Crystal, Space group, experimental value, Method, Result
RbK₂TbV₂O₈, P3̄m1, volume 17.04 Å³/atom (diffraction), r²SCAN+rVV10, atomic volume 16.4 Å3/atom
rubidium dysprosium mercury telluride (RbDyHgTe₃), Cmcm, -, r²SCAN, mass per unit volume 6.38 g/cc; E_hull (compound itself excluded from the hull) 3 meV atom⁻¹
Bi₂Si₃O₉, P6₃/m, -, HSE, calculated minimum direct band gap 5.09 eV
erbium iridium boride (ErIr₃B₂), P6/mmm, -, r²SCAN, enthalpy of formation -0.77 eV per atom